HSEsol run on CaFeSi2O6 hedenbergite finished: modulus of elasticity in shear (isotropic) = 54.6 GPa, isotropic Young's modulus = 142 GPa, Poisson's ratio (polycrystalline average) = 0.301, C11 = 217 GPa, C12 = 90.4 GPa, C13 = 70.2 GPa [measured: shear modulus 61 GPa (hedenbergite, single crystal, 298 K, isotropic average)]
PBE run on Cu3CdTi4O12 (No. 204) finished: high-frequency dielectric constant ε∞ = 10.8
optB88-vdW run on rock-salt VO (Fm-3m) finished: mean atomic volume = 9.5 Å^3/atom [measured: volume 8.74 Å³/atom (diffraction)]
LAK run on KOH (No. 14) finished: mean atomic volume = 13.6 Å^3/atom [measured: volume 14.04 Å³/atom (diffraction)]
HSEsol run on rock salt EuS finished: calculated band gap = 0.40 eV [measured: band gap 1.65 eV (rocksalt, 298 K)]
G0W0@HSE06 run on Pb5S2I6 (C2/m), on the r2SCAN+rVV10 structure finished: calculated band gap = 2.90 eV [measured: band gap 1.73 eV (diffuse reflectance)]
PET-OMat, Reuss's bound at 300 K, on a structure that the potential relaxed and DFT didn't run on spinel MnFe2O4 (No. 227) finished: incompressibility = 147 GPa [measured: bulk modulus 185 GPa (spinel)]
r2SCAN run on B20 CrSi finished: cell length a = 4.613 Å [measured: a = 4.629 Å (B20 (FeSi type), X-ray diffraction)]
r2SCANh run on chalcopyrite AgFeSe2 (I-42d) finished: cell length a = 5.946 Å, lattice parameter c = 10.973 Å
revPBE+D3 run on Ba3NiSb2O9 (No. 186) finished: ΔHf = -1.98 eV per atom
r2SCAN+rVV10 run on K3NaSn3Se8 (No. 125) finished: energy required to separate the solid into free neutral atoms = 3.32 eV per atom
HSEsol run on HoIr (No. 221) finished: cell length a = 3.353 Å [measured: a = 3.383 Å (diffraction)]
optB88-vdW run on NiTa2O6 (P42/mnm) finished: site-resolved spin magnetic moment of Ni = 1.54 μB [measured: ordered moment 1.6 μB (for Ni, 1.5 K, neutron powder diffraction)]
RPBE run on Na3Si17 (No. 227) finished: cell length a = 14.874 Å [measured: a = 14.712 Å (clathrate-II, 300 K, synchrotron powder XRD)]
rev-vdW-DF2 run on beta-GaS finished: incompressibility = 33 GPa [measured: bulk modulus 37 GPa]
RPBE run on dolomite CaMg(CO3)2 (No. 148) finished: calculated Eg^dir = 5.49 eV